When C11H17NO3 [P1] (-0.75% uniaxial strain along [001]) is calculated with DD-r2SCANH, the calculated E_gap is 7.77 eV.

When HfNbSTe₃ [P3m1] is calculated with HSE06, the calculated E_gap is 0.00 eV.

When C₆H₆IP [P2₁/m] is calculated with r2SCAN+D3(BJ), the calculated E_gap is 2.86 eV.

We ran PBEsol0 on Ga₄TeSe₃ [Cm] and found that its calculated E_gap is 2.09 eV.

We ran GW (G0W0 from r2SCAN) on guanajuatite (bismuth selenide) ((001) in-plane biaxial strain of +0.75%) and found that its calculated E_gap is 1.42 eV. In the lab, unstrained Bi2Se3 (tetradymite type, R-3m) shows a band gap of 0.28 eV.

We ran r2SCAN on AgPt [R-3m] and found that its calculated E_gap is 0.00 eV.

We ran r2SCAN on Ga₃Sr₃Si₂SbO₁₄ [P321] and found that its calculated E_gap is 4.31 eV.

We ran HSE06 on Mo3Co2NiSi3 [P3m1] (+1% uniaxial strain along [1-100]) and found that its calculated E_gap is 0.00 eV.

We ran GW (G0W0 from r2SCAN) on HfCd₆O₈ [Fm-3m] (pressurized to 2 GPa) and found that its calculated E_gap is 1.31 eV.

We ran HSE06+D3(BJ) on SbS₂ [C2/m] ((001) in-plane biaxial strain of +1.5%) and found that its calculated E_gap is 1.66 eV.

We ran HSE06@PBE on powellite (calcium molybdate) ((001) in-plane biaxial strain of +2%) and found that its calculated E_gap is 5.23 eV. Experiment gives unstrained CaMoO4 (I41/a) a band gap of 4.76 eV (single crystal, optical absorption edge).

We ran HSE06 on InScGe2O7 [C2] (C2 order with 100% unlike pairs) and found that its calculated E_gap is 4.83 eV.